palladium monotelluride (PdTe) (R-3m) was studied in vdW-DF-cx, where its volume equals 22.3 Å³/atom. Measurements on PdTe (P63/mmc) find a volume of 21.17 Å³/atom (diffraction). ordered Hf0.5Zr0.5N (R-3m) was studied in PBEsol, where its volume equals 11.6 Å³/atom. Within r2SCAN+rVV10, K2NiF4-type Ba2ZrO4 is found to have a volume of 16.8 Å³/atom. Experimentally, it has a volume of 17.16 Å³/atom (diffraction). Zn2(SeO3)Cl2 (P2_1/c) was studied in r2SCAN+D4, where its volume equals 18.3 Å³/atom. In the lab, it shows a volume of 18.55 Å³/atom (123 K, diffraction). Li8BaAu (Amm2) was studied in r2SCAN+rVV10, where its volume equals 24.0 Å³/atom. Within PBE, YPt2Si (Pnma) is found to have a volume of 17.7 Å³/atom. Within r2SCAN, Cu2Al2Se3S (C2) is found to have a volume of 20.7 Å³/atom. Within r2SCAN+rVV10, BaPtSb2 (Cmcm) is found to have a volume of 27.8 Å³/atom. MgZnMo3N5 (Pmm2) (NSP calculation) was studied in r2SCAN, where its volume equals 9.8 Å³/atom. Within r2SCAN, Tl2Pb2Ge2O7 (P-3m1) is found to have a volume of 18.2 Å³/atom. Within r2SCAN, ScNb3In2C2 (P3m1) is found to have a volume of 16.3 Å³/atom. Zr6CoAl2 (P-62m) was studied in PBEsol, where its volume equals 19.5 Å³/atom. Within HSE06, KCuZrSe3 (Cmmm) is found to have a volume of 25.0 Å³/atom. ordered GeSe0.75S0.25 (Pm) was studied in r2SCAN+rVV10, where its volume equals 23.0 Å³/atom. LiZn2Al (Pmmn) was studied in r2SCAN, where its volume equals 14.4 Å³/atom. Within r2SCAN, YBeAl2B (I4mm) is found to have a volume of 14.2 Å³/atom. Within r2SCAN+U, lithium chromate(V) (Li3CrO4) (P2/c) is found to have a volume of 8.2 Å³/atom. Within r2SCAN, Ti2ZnB2 (Cmmm) is found to have a volume of 11.1 Å³/atom. HgBi (P4/mmm) (NSP calculation) was studied in r2SCAN+rVV10, where its volume equals 27.3 Å³/atom. TlCrSn2Se6 (Cmcm) was studied in r2SCAN+rVV10, where its volume equals 28.9 Å³/atom. KGaGe2O6 (C222_1) was studied in r2SCAN, where its volume equals 16.4 Å³/atom. ordered Hf0.5Ti0.5O2 (C2/c) was studied in r2SCAN, where its volume equals 10.5 Å³/atom. Within r2SCAN, KAgBi3 (I4mm) is found to have a volume of 33.6 Å³/atom. RuSe2 (Pnnm) was studied in r2SCAN+rVV10, where its volume equals 18.2 Å³/atom. When RuSe2 (Pa-3) is measured, the volume is 17.42 Å³/atom (diffraction).